Calculated properties

Calculations on B2 NiAl in Pm-3m with r²SCAN+rVV10 yield a K_0 of 178 GPa. Experimentally, it has a bulk modulus of 158 GPa.
With MACE-MPA-0 (machine-learned potential), we obtain for Ag3As2Ca3P in P-6 a K_0 of 62 GPa.